First-principles data

1. SrGe6N8 in Imm2: r²SCAN theoretical bandgap energy 3.40 eV
2. CuY in Pm-3m: GGA-PBE theoretical bandgap energy 0.00 eV [observed: band gap 0 eV (B2 (CsCl type), a metal, no gap)]
3. Hf2ZrSr3O9 in P4/mmm: PBE0@PBE theoretical bandgap energy 6.16 eV
4. GaAl3P4 in P-43m, +0.8% biaxial strain in the (111) plane: r2SCAN+D4 theoretical bandgap energy 1.88 eV
5. VInTl2F6 in Fm-3m: GGA-PBE theoretical bandgap energy 0.00 eV
6. Ge3SiO8 in Cmmm: HSE06@PBE theoretical bandgap energy 4.16 eV
7. WTe2 in Pmn21: GGA-PBE theoretical bandgap energy 0.00 eV [observed: WTe2 (Pmn21): band gap 0.07 eV (nanostructure, 1 layer, micro-focus laser ARPES at 30-40 K)]
8. ZnGa2S4 in I-42m: GGA-PBE theoretical bandgap energy 1.82 eV
9. Ag4AsI in I4/mmm: HSE theoretical bandgap energy 0.00 eV
10. ZnMgSe2 in P-4m2: GW (G0W0@PBE) theoretical bandgap energy 3.07 eV
11. HgSnPb2Te4 in P4mm: GGA-PBEsol theoretical bandgap energy 0.00 eV
12. CdTe in P6422: GW (G0W0@PBE) theoretical bandgap energy 0.66 eV [observed: CdTe (F-43m): band gap 1.44 eV (298 K)]
13. SiC3 in P-4m2: HSE theoretical bandgap energy 2.26 eV
14. cubic AlLaO3 in Pm-3m, +1.6% biaxial strain in the (001) plane: HSE06@PBE theoretical bandgap energy 4.90 eV [observed: unstrained AlLaO3 (amorphous): band gap 5.6 eV]
15. In in P6/mmm: LAK theoretical bandgap energy 0.00 eV [observed: In (phase not stated): band gap 0 eV (a metal, no gap)]
16. Mo4Zr8CN3 in P-3m1: GGA-PBEsol theoretical bandgap energy 0.00 eV
17. ZrPI, freestanding sheet, +2% biaxial strain in its plane: r²SCAN theoretical bandgap energy 2.04 eV
18. TiSe2, freestanding sheet, -1.2% biaxial strain in its plane: r²SCAN theoretical bandgap energy 0.00 eV
19. c-ZrO2: HSE06@PBE theoretical bandgap energy 5.43 eV [observed: band gap 5.8 eV (cubic fluorite, indirect)]
20. LaGaO3 in Pm-3m: HSE06@PBE theoretical bandgap energy 4.98 eV [observed: LaGaO3 (orthorhombic perovskite, Pnma): band gap 4.4 eV]
21. RbSrLaTeO6 in F-43m: GGA-PBE (remark: doubtful) theoretical bandgap energy 2.96 eV
22. InGa4As5 in R3m: GGA-PBEsol theoretical bandgap energy 0.00 eV [observed: Ga0.8In0.2As (alloy, F-43m): band gap 1.13 eV (film, 300 K, direct, epitaxial single crystal on (100) GaAs, n = 1e17 to 1e18 cm-3, electroreflectance)]
23. GaInSe2, freestanding sheet: HSE06@PBE theoretical bandgap energy 2.43 eV
24. ZnBeO2 in P3m1, -0.5% uniaxial strain along [1-100]: GGA-PBE theoretical bandgap energy 2.13 eV
25. Ga2B4N5As in P3m1, at 1 GPa: PBE+D3(BJ) theoretical bandgap energy 0.00 eV
26. Pt3Zn3Si2 in Pmmm, at 12 GPa: WC theoretical bandgap energy 0.00 eV
27. Sb2AlP2As in P3m1: GGA-PBEsol (remark: doubtful: it relaxed to a cell whose proportions differ from the given one's by over 8%) theoretical bandgap energy 0.00 eV
28. CoBaOSe in Cmcm, +2.4% biaxial strain in the (001) plane: GGA-PBE theoretical bandgap energy 0.00 eV
29. AlLa3O6 in Cm: GGA-PBEsol theoretical bandgap energy 3.01 eV
30. zinc-blende SnC in F-43m: r2SCAN+rVV10 theoretical bandgap energy 0.99 eV
31. BiRbCs2F6 in Fm-3m, -0.8% biaxial strain in the (001) plane: optB88-vdW theoretical bandgap energy 4.76 eV
32. InGa2AlO6 in R3, R3 order with 46% unlike pairs: PBE0@PBE theoretical bandgap energy 4.43 eV